First-principles data

- Ti3WAl2 [P4/mmm]: PBEsol average volume per atom 16 A^3/atom
- Ti2ZrRh [P4/mmm, tetragonal]: PET-OMat-S (machine-learned potential) average volume per atom 17 A^3/atom
- graphite (C) [P6_3/mmc, hexagonal], +2.4% shear, axes [11-20] and [0001]: BEEF-vdW (remark: doubtful: it relaxed to a cell whose proportions differ from the given one's by over 8%) E_strain 0.032 meV per atom, shearing stress 0.040 GPa
- Ag2ZnSiS4 [I-4]: HSE06 computed Eg 2.9 eV; vs observed: Ag2ZnSiS4 (Pc): optical gap 3.28 eV
- Ni2AuCu3 [P4/mmm, tetragonal]: HSE06 density of states within about 0.2 eV of the Fermi energy 0.243 states/eV per atom
- polar orthorhombic ZrO2, biaxially strained by -1% in the (010) plane: DSH computed smallest direct gap 6.686 eV; vs observed: unstrained ZrO2 (monoclinic, P21/c): smallest direct gap 5.3 eV (electron energy loss spectroscopy)
- HfScZn2 [Fm-3m, cubic], lattice fixed to that of HfTiZn2: PBEsol lowest ω_opt(Γ) (< 0 if imaginary) 163.1 cm^-1, λe-ph 0.339, electron MFP at room temperature 3.605 nm
- NiB [I4_1/amd, tetragonal]: WC (remark: doubtful: it includes the strain energy of another functional's geometry) formation energy -0.3 eV/atom; vs observed: NiB (Cmcm): formation enthalpy -0.2384 eV/atom (quoted from thermochemical reference data)
- SiGe [Fmmm, orthorhombic]: r²SCAN+rVV10 computed Eg 0.2 eV; vs observed: Si0.5Ge0.5 (alloy, amorphous): optical gap 1.43 eV (film, hydrogenated a-Si,Ge:H, about 50 at.% Ge, magnetron sputtered, Tauc plot)
- ScZn2Sb [I4/mmm, tetragonal]: HISS density of states within about 0.2 eV of the Fermi energy 0.465 states/eV per atom, mean Fermi speed 7.664 10⁵ m/s
- SiSn [Cm, monoclinic]: BEEF-vdW density of states within about 0.2 eV of the Fermi energy 0.066 states/eV per atom
- Ga2Al2BP5 [R3m, rhombohedral]: r²SCAN-L computed Eg 1.0 eV
- Pd3Si2 [R-3m, rhombohedral]: MACE-MPA-0 (machine-learned potential) average volume per atom 15 A^3/atom
- InAl4P4As [R3m, rhombohedral]: r2SCAN lattice parameter a 3.960 angstrom, unit-cell edge length c 48.57 angstrom, mass density 3.184 g cm⁻³, mean NN distance 2.395 angstrom, minimum distance from In to its nearest neighbors 2.490 angstrom, d_max from In to its first coordination shell 2.554 angstrom
- LiMgPdSn-type CrFeCoGa: SCAN (remark: doubtful: it includes the strain energy of another functional's geometry) formation energy 0.0 eV/atom
- Ba2Cu3AgO4 [C2/m, monoclinic], ε = +2% along [010], all other strain components zero: r2SCAN mean NN distance 1.999 angstrom, minimum distance from Ag to its nearest neighbors 2.094 angstrom, d_max from Ag to its first coordination shell 2.094 angstrom
- Zn5SeTe4 [R3m]: Stillinger-Weber (force field) Hill-averaged shear modulus GH 24.29 GPa, Young's modulus (Voigt–Reuss–Hill average) 64.33 GPa, elastic modulus C11 96.08 GPa, elastic modulus C12 46.28 GPa, elastic modulus C13 41.54 GPa, elastic modulus C33 97.53 GPa
- TiAl3N4 [Pm-3m]: RPA@r²SCAN formation energy -1.4 eV/atom
- MnC2N2SeS [Cm]: evGW@r²SCAN (remark: not the ground state) computed Eg 5.1 eV
- TaRuSb [F-43m, cubic], ε = +3.6% along [001], all other strain components zero: r2SCAN mean NN distance 2.699 angstrom, minimum distance from Ta to its nearest neighbors 2.699 angstrom, d_max from Ta to its first coordination shell 2.699 angstrom
- Pt2B [Pnnm, orthorhombic]: SCAN+rVV10 average volume per atom 13 A^3/atom
- ZrPtIn [P-62m, hexagonal]: r2SCAN formation energy -0.9 eV/atom
- CoZn [Pm-3m, cubic]: AM05 elastic modulus C12 185.4 GPa, elastic modulus C44 169.1 GPa, Poisson's ratio (Voigt–Reuss–Hill average) 0.318
- Ca2CN2O [R-3m, rhombohedral]: MACE-MPA-0 (machine-learned potential) Hill-averaged shear modulus GH 25.78 GPa, Young's modulus (Voigt–Reuss–Hill average) 69.12 GPa, elastic modulus C11 106.8 GPa, elastic modulus C12 45.04 GPa, elastic modulus C13 46.77 GPa, elastic modulus C33 175.6 GPa